DFT results

| formula | space group | system | functional | remark | result | measured |
|---|---|---|---|---|---|---|
| In3Se2 | R-3m | - | r2SCAN+D4 | - | density of states within about 0.2 eV of the Fermi level 0.247 states/eV per atom | - |
| YCuPbS3 | Pnma | Sb substituting for Pb, 1 in 8 | HSE06 | - | lattice constant a 10.28 Å; lattice constant b 3.927 Å | - |
| orthorhombic Sn₄Sb₃Te | Cmmm, #65 | selenium-on-tellurium substitution, on 1 of 4 sublattice sites | r2SCAN | - | substitution energy -0.20 eV | - |
| SnGe11 | R3 | Si substituting for Sn, 1 in 4 | GFN1-xTB (tight binding) | - | density of states within about 0.4 eV of the Fermi level 0.096 states/eV per atom | - |
| cubic ZrTiMoPd | F-43m, #216 | - | HSE06 | - | computed band gap 0.00 eV | - |
| tetragonal KHg₄Bi₃ | P4/mmm, #123 | - | PBEsol | - | volume 31.4 Å³ per atom | - |
| stibnite (antimony sulfide) | - | - | HSE06+D3(BJ) | - | computed widest gap near the Fermi level 1.812 eV; computed gap between filled and empty levels 1.812 eV | band gap = 1.7 eV (antimonite) |
| monoclinic Sc₂Zr₃TiNb₂C₈ | C2/m, #12 | - | PET-OMAD-S (machine-learned potential) | - | energy of formation -0.76 eV per atom | - |
| orthorhombic IrPTe | Pbca, #61 | (001)-oriented surface, 6.1 Å thin film | HSE06 | - | computed band gap 1.53 eV | - |
| Ag3AsS4 | I-42m | (100) surface, 14.1 Å film | HSE06 | - | mean distance to the nearest neighbour 2.297 Å; distance between the film's outermost nuclei 14.37 Å; shortest distance between two atoms 2.139 Å | - |
| monoclinic Rb₂Na₂ThO₄ | C2/m, #12 | barium-on-sodium substitution, on 1 of 6 sublattice sites | r2SCAN | - | substitution energy -0.30 eV | - |
| orthorhombic Ag₃Sn | Cmcm, #63 | - | AM05 | doubtful: it includes the strain energy of another functional's geometry | energy of formation 0.02 eV per atom | Ag3Sn (Pmmn): formation enthalpy = -18.8 kJ/mol (extrapolated from measurements at 327 to 427 K, at 298 K, by electromotive force measurements) |
| orthorhombic Ti₂VSi₂Ge | Cmmm, #65 | (010)-oriented surface, 12.8 Å thin film | HSE06 | - | computed band gap 0.00 eV | - |
| tetragonal PaCl₄ (protactinium tetrachloride) | I4₁/amd, #141 | (001)-oriented surface, 7.5 Å thin film | r2SCAN | - | electron affinity 4.89 eV | - |
| Cu3Au-type Sc₃In | - | neutral indium vacancy, supercell of 32 atoms | LAK | - | density of states within about 0.4 eV of the Fermi level 1.457 states/eV per atom | - |
| trigonal MgPb₂Se₃ | P-3m1, #164 | neutral selenium vacancy (site 3 of 4), 48-atom supercell, referenced to the pure elements | PBEsol | - | defect formation energy 1.92 eV | - |